Computed values

| crystal | space group | system | functional | remark | result | experiment |
|---|---|---|---|---|---|---|
| hexagonal cobalt nickel germanide (CoNiGe) | #189 | (10-10) face, 17.1 Å thick | r2SCAN+rVV10 | - | magnetic moment 0.43 μ_B/atom | - |
| hexagonal scandium iron indium germanide (Sc<sub>3</sub>FeIn<sub>3</sub>Ge<sub>2</sub>) | #189 | (10-10) face, 18.3 Å thick | DFT-LDA | - | electronic DOS in a window of about ±0.2 eV centered on the Fermi energy 0.612 states/eV per atom | - |
| tetragonal TaMo<sub>5</sub>Mn<sub>2</sub>Ru<sub>4</sub> intermetallic | #107 | - | r2SCAN+rVV10 | doubtful: it includes the strain energy of another functional's geometry | energy of mixing ΔE<sub>mix</sub> (reference states: Ta<sub>3</sub>MnRu<sub>2</sub> and Mo<sub>3</sub>MnRu<sub>2</sub>, both in space group P4/mmm) 108.6 meV/atom | - |
| tetragonal Gd<sub>2</sub>O<sub>2</sub>Te | #139 | (101) face, 3.7 Å thick | HSE06 hybrid DFT | - | calculated energy band gap 2.36 eV | - |
| tetragonal strontium palladium silicide (SrPdSi<sub>3</sub>) | #107 | - | r2SCAN meta-GGA | - | unit cell dimension a 4.312 angstrom; length of lattice vector c 10.00 angstrom; ρ<sub>calc</sub> 4.969 g/cm³; mean nearest-neighbour distance 2.611 angstrom; separation of the closest pair of atoms 2.442 angstrom | a = 4.296 Å (X-ray powder diffraction) |
| monoclinic tin bismuth selenide (SnBiSe<sub>3</sub>) | #11 | (010) face, 4.0 Å thick | MS1 | doubtful: it includes the strain energy of another functional's geometry | surface energy per unit area 0.21 J/m^2 | - |
| tetragonal magnesium zirconium nitride (MgZrN<sub>2</sub>) | #141 | (110) face, 4.7 Å thick | DFT-LDA | - | IP 3.99 eV | - |
| tetragonal LaRhAsF | #129 | (101) face, 7.3 Å thick | HSE06 hybrid DFT | - | calculated lowest direct band-gap energy E<sub>dir</sub> 0.818 eV | - |
| rhombohedral BaTiO<sub>3</sub> | #160 | lutetium incorporated on the barium sublattice, 1/9 substitution | BEEF-vdW | doubtful: it includes the strain energy of another functional's geometry | energy of substitution 0.36 eV | - |
| trigonal PtBi<sub>2</sub> intermetallic | #164 | neutral oxygen interstitial, 27-atom host supercell, Bi-rich regime | HSE06 hybrid DFT | doubtful: it includes the strain energy of another functional's geometry | formation energy E<sub>f</sub> -0.15 eV | - |
| monoclinic ordered Cd<sub>0.75</sub>Zn<sub>0.25</sub>Te | #6 | neutral cadmium monovacancy (site 3 of 3), supercell of 32 atoms | r2SCAN+D3(BJ) | doubtful: the moment doesn't fit the electron count, so bands are partly filled on this k-mesh | total spin magnetic moment of the cell 1.242 μB; largest local magnetic moment (spin contribution) 0.164 μB | - |
| tetragonal platinum gallium silicide (PtGaSi) | #129 | (101) face, 10.1 Å thick | DFT (PBEsol) | doubtful | electronic DOS in a window of about ±0.2 eV centered on the Fermi energy 0.465 states/eV per atom | - |